First-principles data

## triiron boride (Pnma, no. 62), +1% equibiaxial strain in (010)
r²SCAN results
remark: doubtful
average volume per atom: 10.1 Å³ per atom

## Ni₃Cu₂Zn₃ (Immm, no. 71), -3% equibiaxial strain in (001)
PET-OMat-S (machine-learned potential) results
average volume per atom: 11.5 Å³ per atom

## ordered Mg₀.₈₇₅Cd₀.₁₂₅ (P-6m2, no. 187)
OFR2 results
average volume per atom: 21.4 Å³ per atom

## PdNiGe2 (P21/m), at 6 GPa
vdW-DF2 results
average volume per atom: 16.1 Å³ per atom

## B2 VRu (Pm-3m), at 16 GPa
r²SCAN results
average volume per atom: 12.6 Å³ per atom
experiment: VRu (Pm-3m) at ambient pressure: volume 13.50 Å³/atom (diffraction)

## defect pyrochlore lead metastannate, at 6 GPa
r²SCAN results
average volume per atom: 14.4 Å³ per atom
experiment: PbSnO3 (Fd-3m) at ambient pressure: volume 15.39 Å³/atom (diffraction)

## Hg2SO4 (P2/c), +2.4% biaxial strain in the (001) plane
rev-vdW-DF2 results
average volume per atom: 17.4 Å³ per atom
experiment: unstrained Hg2SO4 (P2/c): volume 16.59 Å³/atom (295 K, diffraction)

## FeIr4Ni4 (I4/mmm)
GGA-PBEsol results
average volume per atom: 12.3 Å³ per atom

## SbSeCl (P6₃mc, no. 186)
rev-vdW-DF2 results
average volume per atom: 28.1 Å³ per atom

## CH5NO2 (Pc), at 1 GPa
r²SCAN+D4 results
average volume per atom: 8.0 Å³ per atom

## Cr3Mo3Si2 (R-3)
r²SCAN results
average volume per atom: 13.0 Å³ per atom

## Sc₂InS (R-3m, no. 166), [1-100] axis strained uniaxially by +3%
r²SCAN+D3(BJ)-ATM results
average volume per atom: 20.9 Å³ per atom

## GeSeTe (Immm, no. 71), at 4.5 GPa
rVV10 results
average volume per atom: 27.6 Å³ per atom

## GeAl₂S₄ (C2/m, no. 12)
r²SCAN results
average volume per atom: 19.1 Å³ per atom

## NiGaSe₂ (P-4m2, no. 115), at 3 GPa
PET-OMat-S (machine-learned potential) results
average volume per atom: 20.8 Å³ per atom

## ThFe₂Si₂ (I4/mmm, no. 139), [100] axis strained uniaxially by -1.2%
PET-OMat-S (machine-learned potential) results
average volume per atom: 15.6 Å³ per atom

## Cu4Cd2Ge2SeSTe6 (Cm)
GGA-PBEsol results
average volume per atom: 26.0 Å³ per atom

## Ga₂Al₆N₆AsP (Cm, no. 8), [100] axis strained uniaxially by +1%
GGA-PBEsol results
average volume per atom: 13.0 Å³ per atom

## CsAlTe₂ (C2/c, no. 15)
r²SCAN results
average volume per atom: 42.2 Å³ per atom

## tin(II) selenide (I4/m, no. 87), +0.8% equibiaxial strain in (001)
HSE results
average volume per atom: 35.0 Å³ per atom
experiment: unstrained SnSe (Fm-3m): volume 27.27 Å³/atom (diffraction)

## Pb₃HgS₄ (Pmm2, no. 25)
GGA-PBEsol results
average volume per atom: 24.8 Å³ per atom

## Ta₂Nb₅ (I4/mmm, no. 139)
PET-MAD-S 1.6 (machine-learned potential) results
average volume per atom: 18.2 Å³ per atom

## InGaAl8As4P6 (Pm), +1.5% biaxial strain in the (001) plane
GFN1-xTB (tight binding) results
average volume per atom: 22.4 Å³ per atom

## CsNa₂TaSe₃O (Cm, no. 8), at 2 GPa
HSE results
average volume per atom: 26.9 Å³ per atom

## TiPtNi₂Ge₂ (P4mm, no. 99)
r²SCAN results
average volume per atom: 13.8 Å³ per atom

## CdGe2ZnO4 (Cmmm)
r²SCAN results
average volume per atom: 12.3 Å³ per atom

## Ga₄NP₂As (P3m1, no. 156), P3m1-ordered, unlike-pair fraction 30%
PET-OMAD-S (machine-learned potential) results
average volume per atom: 18.4 Å³ per atom

## Pt₆CuSb (P4/mmm, no. 123), P4/mmm-ordered, unlike-pair fraction 67%
r²SCAN results
average volume per atom: 15.5 Å³ per atom

## C₄F₆ (R-3m, no. 166)
rVV10 results
average volume per atom: 13.3 Å³ per atom

## YCuS₂ (C2/m, no. 12)
SevenNet-l3i5 (machine-learned potential) results
average volume per atom: 20.7 Å³ per atom
experiment: YCuS2 (Pnma): volume 21.06 Å³/atom (diffraction)

## CsCl-type nickel monoaluminide
optB88-vdW results
average volume per atom: 12.0 Å³ per atom
experiment: volume 11.96 Å³/atom (diffraction)

## SnSi5 (P2/c)
GGA-PBEsol results
average volume per atom: 22.1 Å³ per atom